Computed values

crystal, symmetry, system, theory, remark, result, experiment
BrHgI3Ti2, "Cm, #8", -, DFT-r2SCAN, -, average distance between Br and its 3 nearest neighbours 2.801 Å; average distance between I and its 3 nearest neighbours 2.826 Å, -
c-BN, -, -2.4% [001] uniaxial strain, DFT-r2SCAN, -, volume 6 Å³/atom, unstrained BN (F-43m): volume = 5.91 Å³/atom (diffraction)
orthorhombic GaLaO3, "Pnma, #62", "+4.5% shear, axes [001] and [010]", DFT-HSE06, -, calculated E_gap 5.4 eV, unstrained GaLaO3 (Pnma): band gap = 4.4 eV
ScGaAl2N4, Pm, -, DFT-HSE06, -, calculated E_gap 4.3 eV, -
Ir3Li3Si2SnTi3, "Imm2, #44", -, PET-OMAD-S (machine-learned potential), without LO-TO splitting, highest optical phonon frequency at Γ 478 cm⁻¹, -
CoCs2Pd2S4, "Fmmm, #69", -, r2SCAN+rVV10, -, net magnetization 0.1 μB/atom, -
Al4GaPSb4, "R3m, #160", -, optB88-vdW, doubtful: it includes the strain energy of another functional's geometry, E_form -0.3 eV/atom, -
Na2SnTeO6, R3, +2% uniaxial strain along [0001], DFT-r2SCAN, -, volume 13 Å³/atom, unstrained Na2SnTeO6 (P21/c): volume = 11.35 Å³/atom (diffraction)
Ge3Sn6C, R3m, at 3 GPa, DFT-HSE06, -, calculated E_gap 0.0 eV, -
Cr7Mo, "I4/mmm, #139", under biaxial strain of -1% in the (001) plane, DFT-HSE06, without LO-TO splitting, highest optical phonon frequency at Γ 360 cm⁻¹, -
perovskite CaH3Rb, -, -, PET-MAD-S 1.6 (machine-learned potential), -, volume 18 Å³/atom, volume = 18.80 Å³/atom (diffraction)
Al5As3P2, "I-4m2, #119", -, DFT-r2SCAN, -, calculated E_gap 1.8 eV, -